potassium pertechnetate (Pbcn)
functional: r²SCAN+rVV10
formation energy from the elements: -1.84 eV/atom
lab value: KTcO4 (I41/a): formation enthalpy -1022 kJ/mol (assessed cycle from measured solution and combustion enthalpies)

Zn3As2O6 (Pbam)
functional: r2SCAN
crystallographic density D_x: 4.26 g/cm^3
signed distance to the hull of all other phases (positive above): -28 meV per atom
cohesive energy: 3.99 eV/atom
lab value: density 4.28 g/cm³ (reinerite, calculated from X-ray cell)

Pt3Te7 (P-3), (0001) surface
functional: r²SCAN+rVV10
E_vac − E_F: 4.97 eV

Ti4Sn11TeO32 (Fmmm)
functional: DD-r²SCANH with spin-orbit coupling
theoretical band gap: 2.80 eV

Y4O4TeF2 (R-3m), point defect H_i
functional: the study of a defect (r²SCAN, against HSE06's band edges)
ΔH_f of the defect at E_F = E_VBM + E_g/2 in its most favorable growth limit: 0.35 eV

PdPt3Hg4 (P4/mmm), (210) surface
functional: PBEsol
surface energy: 1.12 J m-2

palladium hafnium oxide (PdHf7O16) (P1), (010)-oriented surface
functional: r2SCAN
surface energy: 1.52 J m-2

Zr4O6(OH)4·H2O (C2/c)
functional: r2SCAN
magnetization M: 0.00 Bohr magnetons per atom

WSi2N4(0001) slab (P63/mmc)
functional: r2SCAN
surface energy: 0.05 J m-2

Gd2O2(SO4) (C2/c)
functional: HSE06
theoretical minimum direct band gap: 7.05 eV

CrGe3Te5 (P3m1)
functional: r²SCAN+rVV10
crystallographic density D_x: 6.19 g/cm^3
signed distance to the hull of all other phases (positive above): 21 meV per atom
cohesive energy: 3.34 eV/atom
electronic density of states at the Fermi level N(E_F): 0.26 per eV per atom

SnCN2(02-21) slab (R-3m)
functional: r²SCAN+rVV10
remark: perhaps lowered by a distortion
surface energy: 0.32 J m-2

Ti2WNi (Fm-3m)
functional: r2SCAN
formation energy from the elements: -0.15 eV/atom

aluminum monotelluride(0001) slab (P63/mmc)
functional: r²SCAN+rVV10
VBM depth below vacuum: 5.23 eV

Be2In3Al2Si2N9 (Pna21)
functional: HSE06
theoretical band gap: 3.73 eV

lutetium tungsten nitride (Lu5W2N5) (I4/mmm)
functional: r2SCAN
average volume per atom: 13.8 Å^3/atom

Ru-V-In compound Ru2VIn (Fm-3m), (110)-oriented surface
functional: r²SCAN+rVV10
surface energy: 2.41 J m-2

Sc2NCl (P63/mmc)
functional: r2SCAN
weighted surface energy of the Wulff shape: 0.87 J m-2
Wulff area ratio A_{hkl}/A_total for the dominant form: 34 %
equilibrium morphology flatness: 2.37
elongation of the crystal's equilibrium form: 1
equilibrium morphology sphericity: 0.84
energy of formation of a 5 nm nanocrystal: -1.755 eV/atom

Sr12Al14O32Te (I-4), point defect Be_Al
functional: the study of a defect (r²SCAN, against HSE06's band edges, with one trapped carrier's self-interaction removed)
dopant E_form (mid-gap Fermi level): 0.03 eV

Sn2SbSe6 (P-31m)
functional: r²SCAN+rVV10
elastic shear modulus: 15 GPa
E-modulus: 39 GPa

InI (Cmcm)
functional: HSE06
theoretical band gap: 1.62 eV

ReBeCN (P63mc)
functional: DD-r²SCANH with spin-orbit coupling
theoretical band gap: 0.79 eV

manganese cobalt boride (MnCo3B4) (Pm), (210)-oriented surface, slab: large
functional: r2SCAN
r²SCAN adsorption energy of H2O: -0.72 eV
r²SCAN adsorption energy of NH3: -1.05 eV
r2SCAN adsorption energy difference (H2O minus NH3): 0.32 eV

sodium bismuth niobium oxide (Na2BiNbO6) (R3)
functional: SCAN
magnetization M: 0.00 Bohr magnetons per atom

cobalt vanadium oxide (CoVO4) (I41md)
functional: r²SCAN+U
magnetization M: 0.00 Bohr magnetons per atom

tantalum tungsten silicide (Ta7WSi16) (F222), (001)-oriented surface, terminated at a different atomic plane
functional: r2SCAN
surface energy: 2.40 J m-2

titanium tungsten nitride (TiWN2) (P63/mmc), point defect V_N^{×}
functional: r2SCAN
change in net magnetic moment per vacancy: 2.44 Bohr magnetons

Pd4Cu5 (I4/mmm)
functional: r2SCAN
magnetization M: 0.00 Bohr magnetons per atom

Cs2SrI4 (Pbca)
functional: r2SCAN
average volume per atom: 56.6 Å^3/atom

sodalite-type zinc selenide
functional: r²SCAN+rVV10
elastic shear modulus: 15 GPa
E-modulus: 41 GPa
lab value: ZnSe (F-43m): shear modulus 29 GPa (polycrystal, 298 K), Young's modulus 69 GPa

CaSnSeS (R3m)
functional: r²SCAN+rVV10
K_0: 57 GPa

Ru-Ir-Cu compound Ru2Ir2Cu (P-3m1)
functional: r2SCAN
crystallographic density D_x: 15.98 g/cm^3
signed distance to the hull of all other phases (positive above): 35 meV per atom
cohesive energy: 6.15 eV/atom
electronic density of states at the Fermi level N(E_F): 0.67 per eV per atom